Simulation summary

[r²SCAN] ZrW2C2 (space group Immm): theoretical density = 11.96 g/cm³, mean nearest-neighbour distance = 2.146 angstrom, unit-cell edge length a = 3.138 angstrom, unit-cell edge length b = 4.167 angstrom, lattice constant c = 10.25 angstrom, average distance from the W site to its 4 nearest neighbors = 2.119 angstrom
[r²SCAN] Ta5Al (space group C2/m), at 9 GPa: longest Al–neighbour distance in the first coordination sphere = 3.431 angstrom, volumetric strain = -4.351 %
[r²SCAN] Ni2In-type barium fluoride, at p = 16 GPa: energy at which optical absorption first reaches 10 per micrometre = 8.107 eV, power reflection coefficient at 589 nm = 6.738 %, index of refraction n for 589 nm light = 1.701, extinction coefficient k at 589 nm = 0.000, index of refraction n for 193 nm light = 1.864, extinction coefficient k at 193 nm = 0.000 [measured: BaF2 (Fm-3m) at ambient pressure: refractive index 1.4 (infrared)]
[GGA-PBEsol] VO2 (space group Pbcn): average volume per atom = 9.5 A^3/atom [measured: VO2 (P21/c): volume 9.84 Å³/atom (diffraction)]
[HSE] In5CaO8 (space group #216), at p = 5 GPa: computed band gap = 0.00 eV
[GGA-PBEsol] Pd4ZrHf3Ge4 (space group #8), -1% uniaxial strain parallel to [100]: DOS near EF (about ±0.4 eV) = 0.274 states/eV per atom, energy relative to the unstrained structure = 0.938 meV per atom, uniaxial stress (tension positive) = -1.721 GPa
[LDA] BiCa2I (space group #156) (remark: doubtful): orientationally averaged effective hole mass (harmonic average) = 0.689 m_0
[r²SCAN] PbInTi4N2 (space group #187), biaxially strained by -1.2% in the (0001) plane: average volume per atom = 14.7 A^3/atom